First-principles data

Mg2HfO4 [#12] by DFT-PBEsol => V/N 13 Å³ per atom
antiperovskite Sr3SnO [Pm-3m], +2.4% biaxial strain in the (001) plane by r²SCAN+SOC => calculated bandgap 0.0 eV
VIr [P4/mmm], on the lattice of VNi by DFT-PBEsol (remark: without LO-TO splitting) => ω_max(Γ) 359 1/cm
FrInO2 [#122], ε_[100] = -1%, uniaxial by SCAN+rVV10 => calculated Eg (direct) 2.203 eV
NbW4 [#87] by DFT-r2SCAN => V/N 16 Å³ per atom
ZnIn2O4 [Imma] by DFT-r2SCAN => lowest zone-center optical phonon frequency (negative if imaginary) 95.32 1/cm, average κL at room temperature 11.75 W m-1 K-1, directionally averaged lattice thermal conductivity at room temperature without isotope scattering 11.81 W m-1 K-1
Cu2FeBr4 [#121] by r²SCAN+rVV10 => ΔEf -0.6 eV/atom
TiIrRhPt [#47], ε_[100] = +3%, uniaxial by DFT-r2SCAN => longest center-to-vertex distance in the Pt coordination polyhedron 2.755 angstrom, average lateral strain -0.895 %
Ti2Rh4SiGe [#65], +0.75% (001) biaxial strain by OFR2 => V/N 14 Å³ per atom
DyRuSi3 [#107] by PBEsol+DMFT (remark: 4f levels left out) => calculated bandgap 0.0 eV
AgZn2AlSe4 [#121] by DFT-r2SCAN => hole conductivity effective mass (directional harmonic mean) 0.399 m_0
YCu4Si2 [#139] by DFT-PBEsol => density of states within about 0.2 eV of the Fermi energy 0.296 states/eV per atom
Ti2TaAl5 [#25] by DFT-r2SCAN => electron-phonon coupling constant λ 0.274, average distance an electron travels between collisions at room temperature 9.253 nm
CdAl4P4Se [#160] by MACE-MPA-0 (machine-learned potential) => ΔEf -0.6 eV/atom
TiCo2Sn [#139] by DFT-r2SCAN => V/N 14 Å³ per atom [lab value: TiCo2Sn (Fm-3m): volume = 13.91 Å³/atom (diffraction)]
ε-indium monoselenide, ε_[0001] = -2%, uniaxial by r²SCAN+D3(BJ) => V/N 29 Å³ per atom
Mg2Zn2Se3Te [Cm] by PET-OMAD-S (machine-learned potential) => Hill-averaged shear modulus GH 17.93 GPa, Hill-averaged Young's modulus 47.95 GPa, ν (Hill average) 0.337, vL (polycrystal) 4.075 km s⁻¹, polycrystalline shear wave velocity 2.020 km s⁻¹, elastic-constant Debye temperature TD 228.8 K
BaSr2Pb3Se4S2 [#5] by PET-MAD-S 1.6 (machine-learned potential) => polycrystalline shear wave velocity 2.144 km s⁻¹, elastic-constant Debye temperature TD 227.6 K
Mg2NbPd2Au [#139] by PET-OMat-S (machine-learned potential) => Hill-averaged shear modulus GH 49.58 GPa, Hill-averaged Young's modulus 129.6 GPa, largest normal-mode wavenumber at the simulation cell's Brillouin-zone center 320.5 1/cm, E_mix (ref. Mg2NbPd3 and Mg2NbAu3, both P4/mmm) -4.952 meV atom⁻¹, ν (Hill average) 0.307, vL (polycrystal) 4.406 km s⁻¹
Ti2PdIn [#123] by AM05 => ΔEf -0.4 eV/atom
antiperovskite Sc3InN, ε_[110] = -3.6%, uniaxial by DFT-r2SCAN => crystal density 5.067 g/cm³, average nearest-neighbor distance 2.373 angstrom, minimum first-shell coordination distance d_min of Sc 2.195 angstrom, longest center-to-vertex distance in the Sc coordination polyhedron 2.244 angstrom, average lateral strain 0.704 %
InMoO4F [#12], external pressure of 1.5 GPa by DFT-r2SCAN => unit-cell parameter a 8.925 angstrom, b-axis lattice constant 7.085 angstrom, lattice constant c 7.528 angstrom, crystal density 4.458 g/cm³, average nearest-neighbor distance 1.856 angstrom, minimum first-shell coordination distance d_min of Mo 1.758 angstrom
CdAgBi [P63mc] by EV93 => density of states within about 0.2 eV of the Fermi energy 0.375 states/eV per atom
InAl5As3P3 [#156], -1% (0001) biaxial strain by DFT-r2SCAN => lowest zone-center optical phonon frequency (negative if imaginary) 40.02 1/cm
Ba2AlNbO6 (barium aluminum niobate) [#225] by DFT-HSE06 => calculated bandgap 4.5 eV
N3Cl (chlorine azide) [#36], external pressure of 8 GPa by HSE06+D3 => unit-cell parameter a 5.101 angstrom, b-axis lattice constant 11.01 angstrom, lattice constant c 3.675 angstrom, crystal density 2.494 g/cm³, average nearest-neighbor distance 1.298 angstrom, minimum first-shell coordination distance d_min of Cl 1.707 angstrom
Ta3Pt [#223] by r²SCAN+rVV10 => density of states within about 0.2 eV of the Fermi energy 1.174 states/eV per atom
TiNbAu [P4/nmm], at 4 GPa by r²SCAN+SOC => V/N 17 Å³ per atom
RbCd2BO3Cl2 [#155] by GW (G₀W₀@r²SCAN) => calculated bandgap 4.9 eV
V3IrRh2 [#12] by DFT-r2SCAN => density of states within about 0.2 eV of the Fermi energy 1.033 states/eV per atom
Sc2TiNbO7 [#8] by DFT-PBEsol => density of states within about 0.4 eV of the Fermi energy 0.334 states/eV per atom, Hill-averaged shear modulus GH 46.08 GPa, Hill-averaged Young's modulus 123.6 GPa, ν (Hill average) 0.341, vL (polycrystal) 7.009 km s⁻¹, polycrystalline shear wave velocity 3.442 km s⁻¹
Ga2AlAsN2 [#156] by DFT-PBEsol => calculated bandgap 0.0 eV